Formula  Symmetry  System  Functional  Calculated smallest direct gap [eV]  observed
berndtite (stannic sulfide)  P$\bar{3}$m1  [11$\bar{2}$0]–[0001] shear strain: +2.25%  PBE+D3(BJ)  1.695  unstrained SnS2 (CdI2 type (C6), P-3m1): smallest direct gap = 2.88 eV (direct transition, optical absorption)
Na$_{3}$AgH$_{4}$O$_{4}$  Cm  -  PBE+D3(BJ)  1.245  -
ordered Ge$_{2.5}$Si$_{0.5}$N$_{4}$  Pm  under uniaxial strain of -1% in the [010] direction  LDA  2.599  -
GaAlO$_{3}$  Cm  under uniaxial strain of +3% in the [001] direction  GLLB-SC  5.808  GaAlO3 (alloy, R-3c): band gap = 6.45 eV (film, XPS energy-loss onset)
Ca2NF  P-3m1  -  HSE06@PBE  2.580  -
Cs3TiF7  P4/mbm  -2.4% biaxial strain in the (001) plane  PBE  3.116  -
WMo3S8  Pmm2  at 3 GPa  PBE+D3(BJ)  1.312  -
copper aluminum dioxide (CuAlO$_{2}$)  R$\bar{3}$m  -  optB88-vdW  1.180  -
ordered Zr$_{0.5}$Ti$_{0.5}$CoBi  P$\bar{4}$m2  -  HSE03  1.070  -
gallium orthovanadate (GaVO$_{4}$)  Cmmm  -  AM05  0.371  -
KScZr$_{2}$O$_{6}$  Amm2  -  PW91  3.645  -
InBAsP  Pmn2$_{1}$  -  r2SCAN+D3(BJ)  0.435  -